DFT results

Q: What does r²SCAN+rVV10 give for AgMgInSe3 [Cm]?
A: The pressure coefficient of the band gap dE_g/dP is 41.0 meV/GPa, the calculated derivative of the band gap with respect to ln V is -2.13 eV, the calculated change in the smallest direct energy gap per unit volumetric strain is -2.15 eV and the bulk modulus B is 52.0 GPa.

Task: estimate the DFT-r2SCAN result for K2BaCr2O8 [R-3m].
Answer: pressure coefficient of the band gap dE_g/dP -4.4 meV/GPa, calculated derivative of the band gap with respect to ln V 0.19 eV, calculated change in the smallest direct energy gap per unit volumetric strain 0.17 eV and bulk modulus B 43.2 GPa

Task: estimate the r²SCAN+rVV10 result for C12H9ClN2O4 [P-1].
Answer: pressure coefficient of the band gap dE_g/dP -160 meV/GPa, calculated derivative of the band gap with respect to ln V 2.22 eV, calculated change in the smallest direct energy gap per unit volumetric strain 2.19 eV and bulk modulus B 13.9 GPa

Task: estimate the r²SCAN+rVV10 result for Se [C2221].
Answer: pressure coefficient of the band gap dE_g/dP -288 meV/GPa, calculated derivative of the band gap with respect to ln V 3.89 eV, calculated change in the smallest direct energy gap per unit volumetric strain 0.59 eV and bulk modulus B 13.5 GPa
When Se (P3121) is measured, the pressure slope of the gap is -200 meV/GPa and the bulk modulus is 8.3 GPa (298 K).

Task: estimate the r²SCAN+U result for Co2Ge3O8 [C2/m].
Answer: pressure coefficient of the band gap dE_g/dP 28.4 meV/GPa, calculated derivative of the band gap with respect to ln V -4.68 eV, calculated change in the smallest direct energy gap per unit volumetric strain -4.68 eV, fractional change in magnetic moment per fractional change in volume 0.02 and bulk modulus B 164 GPa

Task: estimate the r²SCAN+rVV10 result for RhTe6Cl3 [R-3c].
Answer: pressure coefficient of the band gap dE_g/dP -85.4 meV/GPa, calculated derivative of the band gap with respect to ln V 2.09 eV, calculated change in the smallest direct energy gap per unit volumetric strain 1.94 eV and bulk modulus B 24.4 GPa

Task: estimate the DFT-r2SCAN result for Rb2Mg(SeO4)2·6H2O [P21/c].
Answer: pressure coefficient of the band gap dE_g/dP 83.2 meV/GPa, calculated derivative of the band gap with respect to ln V -2.09 eV, calculated change in the smallest direct energy gap per unit volumetric strain -2.22 eV and bulk modulus B 25.1 GPa

Task: estimate the DFT-r2SCAN result for bismuth indate [Pna21].
Answer: pressure coefficient of the band gap dE_g/dP -5.6 meV/GPa, calculated derivative of the band gap with respect to ln V 0.54 eV and bulk modulus B 98.2 GPa

Q: What does DFT-r2SCAN give for Ga5P3Te2S [Pmm2]?
A: The pressure coefficient of the band gap dE_g/dP is 22.0 meV/GPa, the calculated derivative of the band gap with respect to ln V is -1.31 eV and the bulk modulus B is 59.4 GPa.

Q: What does DFT-r2SCAN give for NaCuTe [P4/nmm]?
A: The pressure coefficient of the band gap dE_g/dP is 94.6 meV/GPa, the calculated derivative of the band gap with respect to ln V is -3.51 eV, the calculated change in the smallest direct energy gap per unit volumetric strain is -3.51 eV and the bulk modulus B is 37.1 GPa.

Q: What does r²SCAN+rVV10 give for C8H9N3O2 [P-1]?
A: The pressure coefficient of the band gap dE_g/dP is -43.3 meV/GPa, the calculated derivative of the band gap with respect to ln V is 0.58 eV, the calculated change in the smallest direct energy gap per unit volumetric strain is 0.78 eV and the bulk modulus B is 13.3 GPa.

Task: estimate the DFT-r2SCAN result for La3NiSiS7 [P1].
Answer: pressure coefficient of the band gap dE_g/dP -12.5 meV/GPa, calculated derivative of the band gap with respect to ln V 0.82 eV, calculated change in the smallest direct energy gap per unit volumetric strain 0.66 eV, fractional change in magnetic moment per fractional change in volume 0.40 and bulk modulus B 65.8 GPa

Task: estimate the DFT-r2SCAN result for NASICON-type lithium zirconium phosphate [R-3c].
Answer: pressure coefficient of the band gap dE_g/dP 14.0 meV/GPa, calculated derivative of the band gap with respect to ln V -1.05 eV, calculated change in the smallest direct energy gap per unit volumetric strain -1.05 eV and bulk modulus B 75.3 GPa

Task: estimate the DFT-r2SCAN result for open-framework Si (Si24) [Cmcm].
Answer: pressure coefficient of the band gap dE_g/dP -21.5 meV/GPa, calculated derivative of the band gap with respect to ln V 1.80 eV, calculated change in the smallest direct energy gap per unit volumetric strain 1.90 eV and bulk modulus B 83.7 GPa
When it is measured, the bulk modulus is 91 GPa (powder, synchrotron X-ray diffraction in a diamond anvil cell). When Si (Fd-3m) is measured, the pressure slope of the gap is -14.1 meV/GPa.

Q: What does r²SCAN+U give for Mn(SO4)F [P-1]?
A: The pressure coefficient of the band gap dE_g/dP is -8.5 meV/GPa, the calculated derivative of the band gap with respect to ln V is 0.41 eV, the calculated change in the smallest direct energy gap per unit volumetric strain is -0.44 eV, the fractional change in magnetic moment per fractional change in volume is 0.10 and the bulk modulus B is 48.0 GPa.

Task: estimate the DFT-r2SCAN result for NaAl(SeO4)2 [C2/m].
Answer: pressure coefficient of the band gap dE_g/dP 23.9 meV/GPa, calculated derivative of the band gap with respect to ln V -0.84 eV, calculated change in the smallest direct energy gap per unit volumetric strain -1.05 eV and bulk modulus B 35.1 GPa

Q: What does r²SCAN+rVV10 give for C20H28N2O4 [P-1]?
A: The pressure coefficient of the band gap dE_g/dP is -138 meV/GPa, the calculated derivative of the band gap with respect to ln V is 2.21 eV, the calculated change in the smallest direct energy gap per unit volumetric strain is 2.17 eV and the bulk modulus B is 16.0 GPa.

Q: What does r²SCAN+rVV10 give for Cs2CuCl7 [I4/mmm]?
A: The pressure coefficient of the band gap dE_g/dP is -25.9 meV/GPa, the calculated derivative of the band gap with respect to ln V is 0.48 eV, the calculated change in the smallest direct energy gap per unit volumetric strain is 0.55 eV and the bulk modulus B is 18.6 GPa.

Q: What does r²SCAN+rVV10 give for Hf2TiSe6 [C2/m]?
A: The pressure coefficient of the band gap dE_g/dP is -83.5 meV/GPa, the calculated derivative of the band gap with respect to ln V is 2.32 eV, the calculated change in the smallest direct energy gap per unit volumetric strain is 1.79 eV and the bulk modulus B is 27.8 GPa.

Task: estimate the DFT-r2SCAN result for Mg4B6O13 [I-43m].
Answer: pressure coefficient of the band gap dE_g/dP 28.6 meV/GPa, calculated derivative of the band gap with respect to ln V -5.24 eV, calculated change in the smallest direct energy gap per unit volumetric strain -4.65 eV and bulk modulus B 183 GPa

Q: What does DFT-r2SCAN give for 27H-silicon carbide?
A: The pressure coefficient of the band gap dE_g/dP is 0.5 meV/GPa, the calculated derivative of the band gap with respect to ln V is -0.11 eV, the calculated change in the smallest direct energy gap per unit volumetric strain is -0.36 eV and the bulk modulus B is 228 GPa.
In the lab, SiC (3C, F-43m) shows a pressure slope of the gap of -4 meV/GPa (indirect gap, initial slope at zero pressure, corrected for TO(X) phonon shift, optical absorption). In the lab, SiC (β, F-43m) shows a bulk modulus of 220 GPa.

Task: estimate the r²SCAN+U result for MgVO2 [Fd-3m].
Answer: pressure coefficient of the band gap dE_g/dP 33.0 meV/GPa, calculated derivative of the band gap with respect to ln V -5.80 eV, calculated change in the smallest direct energy gap per unit volumetric strain -5.80 eV, fractional change in magnetic moment per fractional change in volume 0.25 and bulk modulus B 176 GPa

Task: estimate the DFT-r2SCAN result for CN [Pnnm].
Answer: pressure coefficient of the band gap dE_g/dP 15.7 meV/GPa, calculated derivative of the band gap with respect to ln V -5.46 eV and bulk modulus B 347 GPa
In the lab, it shows a bulk modulus of 365 GPa (single crystal, single-crystal XRD on decompression).

Q: What does r²SCAN+rVV10 give for Cs3SbO3 [P213]?
A: The pressure coefficient of the band gap dE_g/dP is 66.8 meV/GPa, the calculated derivative of the band gap with respect to ln V is -1.51 eV, the calculated change in the smallest direct energy gap per unit volumetric strain is -1.86 eV and the bulk modulus B is 22.6 GPa.

Q: What does r²SCAN+rVV10 give for Ba2ZnZrS5 [Cmc21]?
A: The pressure coefficient of the band gap dE_g/dP is -41.3 meV/GPa, the calculated derivative of the band gap with respect to ln V is 2.10 eV, the calculated change in the smallest direct energy gap per unit volumetric strain is 1.77 eV and the bulk modulus B is 50.9 GPa.

Task: estimate the r²SCAN+U result for Zn2FeWO6 [P1].
Answer: pressure coefficient of the band gap dE_g/dP -31.2 meV/GPa, calculated derivative of the band gap with respect to ln V 4.84 eV, calculated change in the smallest direct energy gap per unit volumetric strain 4.82 eV, fractional change in magnetic moment per fractional change in volume 0.05 and bulk modulus B 155 GPa

Q: What does r²SCAN+rVV10 give for W3MoSe4S4 [P3m1]?
A: The pressure coefficient of the band gap dE_g/dP is -20.4 meV/GPa, the calculated derivative of the band gap with respect to ln V is 0.82 eV, the calculated change in the smallest direct energy gap per unit volumetric strain is -1.54 eV and the bulk modulus B is 40.3 GPa.

Task: estimate the DFT-r2SCAN result for Rb2Na2IrO4 [P21/c].
Answer: pressure coefficient of the band gap dE_g/dP -14.2 meV/GPa, calculated derivative of the band gap with respect to ln V 0.68 eV, calculated change in the smallest direct energy gap per unit volumetric strain 0.66 eV, fractional change in magnetic moment per fractional change in volume 0.07 and bulk modulus B 48.1 GPa

Q: What does DFT-r2SCAN give for Y2MgPtO6 [R3]?
A: The pressure coefficient of the band gap dE_g/dP is 36.2 meV/GPa, the calculated derivative of the band gap with respect to ln V is -4.00 eV, the calculated change in the smallest direct energy gap per unit volumetric strain is -4.00 eV and the bulk modulus B is 111 GPa.

Task: estimate the r²SCAN+U result for InCr2VO6 [R3].
Answer: pressure coefficient of the band gap dE_g/dP -3.0 meV/GPa, calculated derivative of the band gap with respect to ln V 0.63 eV, calculated change in the smallest direct energy gap per unit volumetric strain 0.51 eV, fractional change in magnetic moment per fractional change in volume 0.23 and bulk modulus B 212 GPa

Q: What does r²SCAN+rVV10 give for C8H7CoN3O2S2 [P-1]?
A: The pressure coefficient of the band gap dE_g/dP is -59.0 meV/GPa, the calculated derivative of the band gap with respect to ln V is 0.76 eV, the calculated change in the smallest direct energy gap per unit volumetric strain is 0.78 eV, the fractional change in magnetic moment per fractional change in volume is -0.03 and the bulk modulus B is 13.0 GPa.

Q: What does DFT-r2SCAN give for KPaV2O8 [P-3m1]?
A: The pressure coefficient of the band gap dE_g/dP is 8.6 meV/GPa, the calculated derivative of the band gap with respect to ln V is -0.22 eV, the calculated change in the smallest direct energy gap per unit volumetric strain is -0.36 eV and the bulk modulus B is 25.3 GPa.